First-principles data

Formula & Symmetry & System & Theory & Remark & Volume [Å³/atom] & experiment \\
\hline
1T-tantalum disulphide & - & - & PBE+D3(BJ) & - & 18 & TaS2 (Fmm2): volume = 35.06 Å³/atom (diffraction) \\
zinc-blende ZnSe & F-43m & - & Stillinger-Weber (force field) & - & 23 & volume = 22.55 Å³/atom (diffraction) \\
lanthanum gold copper selenide La$_2$AuCuSe$_4$ & Pma2 & -3.6% biaxial strain parallel to (001) & PBEsol & - & 23 & - \\
γ-zirconium monohydride & - & external pressure of 12 GPa & LDA & - & 11 & ZrH (P42/mmc) at ambient pressure: volume = 13.01 Å³/atom (diffraction) \\
ordered Sn$_{0.5}$Ge$_{0.5}$O$_2$ & I$\bar{4}$m2 & ε_[001] = +1.2%, uniaxial & PBE+D3(BJ) & - & 13 & - \\
vanadium(III) nitride & Fm$\bar{3}$m & - & PBEsol & - & 8 & volume = 8.77 Å³/atom (diffraction) \\
indium thallium selenide InTlSe$_2$ & I4/mcm & -0.75% biaxial strain parallel to (001) & PET-OMAD-S (machine-learned potential) & - & 26 & unstrained InTlSe2 (I4/mcm): volume = 27.77 Å³/atom (diffraction) \\
ordered GaSe$_{0.5}$S$_{0.5}$ & P3m1 & P3m1 atomic arrangement with 33% mixed pairs & PET-OMAD-S+D3(BJ) (machine-learned potential) & - & 21 & - \\
orthorhombic perovskite sodium magnesium trifluoride & - & +0.75% biaxial strain parallel to (001) & r²SCAN & - & 11 & unstrained NaMgF3 (Pnma): volume = 11.27 Å³/atom (275 K, diffraction) \\
HgAsSe2 & R-3m & - & r²SCAN & - & 23 & - \\
antifluorite dimagnesium plumbide & - & - & MACE-MPA-0 (machine-learned potential) & - & 28 & volume = 26.38 Å³/atom (293 K, diffraction) \\
Sr2Bi2O4BrCl & Amm2 & - & PET-MAD-S 1.6 (machine-learned potential) & - & 21 & - \\
strontium titanium manganese oxide Sr$_2$TiMnO$_6$ & P4/mmm & ε_[110] = +2.4%, uniaxial & PBEsol & not the ground state & 11 & - \\
ScBN$_2$ & P3m1 & external pressure of 5 GPa & r²SCAN & - & 10 & - \\
gold scandium chloride AuScCl$_4$ & C2/m & external pressure of 3 GPa & PET-MAD-S 1.6+D3(BJ) (machine-learned potential) & - & 22 & - \\
ZrNbSi4 & F222 & - & PBE & - & 16 & - \\
sulvanite-type copper tantalum selenide & P$\bar{4}$3m & - & r2SCAN+D3(BJ) & - & 22 & - \\
sinoite (disilicon dinitride oxide) & - & ε_[100] = +1%, uniaxial & LDA & - & 12 & unstrained Si2N2O (Cmc21): volume = 11.81 Å³/atom (diffraction) \\
NaCl-type stannous selenide & - & - & LAK & - & 29 & volume = 27.27 Å³/atom (diffraction) \\
zirconium tungsten sulfide ZrWS$_2$ & Pmm2 & ε_[010] = -3%, uniaxial & rev-vdW-DF2 & - & 16 & - \\
β-Si3N4 & P63/m & -1% biaxial strain in the (0001) plane & PET-OMat-S+D3(BJ) (machine-learned potential) & - & 10 & unstrained Si3N4 (P63/m): volume = 10.42 Å³/atom (diffraction) \\
GeSn$_2$N$_4$ & R3m & - & PBEsol & - & 12 & - \\
CsCl-type lithium auride & Pm$\bar{3}$m & - & PET-OMat-S (machine-learned potential) & - & 15 & - \\
ordered Sc$_{0.5}$Ga$_{0.25}$Al$_{0.25}$N & P3m1 & - & PBEsol & - & 12 & - \\